Al4Ga4SSe7 [P3m1], +3% (0001) biaxial strain / mBEEF / calculated band gap Eg: 0.91 eV
AsO4Yb [I4_1/amd] / MACE-MPA-0 (machine-learned potential) / volume per atom: 14.2 Å³ per atom [measured: volume 12.64 Å³/atom (293 K, diffraction)]